Calculated properties

Compound  Space group  Case  measured  Method  Remark  Result
Zn₄P₆N₁₂O  I4̄3m  -  -  BEEF-vdW  -  volume per atom 11.6 A^3/atom
Hf4InGa  Cmmm  -  -  DFT-PBEsol  -  enthalpy of formation -0.24 eV per atom
Mg₃Zn₅S₆Te₂  P3m1  -  -  HISS+SOC  -  electron band mass 0.25 m0
Pb₃Ge₅ (lead germanide)  R3m  -  -  mBEEF  doubtful: it includes the strain energy of another functional's geometry  enthalpy of formation 0.20 eV per atom
Li₃NbO₄ (lithium niobium oxide)  I4̄2m  -  -  DFT-PBEsol  -  compression modulus 64 GPa
HfZrSbP  P6̄m2  same cell size and shape as HfZrAsP  -  DFT (r2SCAN)  -  compression modulus 178 GPa
Ti₆C₃S₂  C2/m  (100)-plane biaxial strain: +1%  -  PBEsol+DMFT  -  largest paramagnetic-state d-shell local moment at long times 0.096 Bohr magnetons; largest instantaneous d-shell moment m_inst 1.560 Bohr magnetons; quasiparticle mass renormalization 1.141
C₈H₁₀INO  P1̄  -  -  DFT (LDA)  doubtful: it includes the strain energy of another functional's geometry  enthalpy of formation -0.29 eV per atom
C18H10Cl2O2S2  P-1  -  optical gap 2.08 eV (295 K, optical spectroscopy)  TASK  -  calculated electronic band gap 1.64 eV
Ta₂WS₄Te₂  P3m1  -  -  rev-vdW-DF2  -  volume per atom 21.7 A^3/atom
CaCu₄SbAs  Cmmm  at a pressure of 12 GPa  -  hybrid DFT (HSE06)  -  DOS within ~0.4 eV of EF 0.128 states/eV per atom
OF2  Fm-3m  -  -  r²SCAN+D3(BJ)  doubtful  volume per atom 9.6 A^3/atom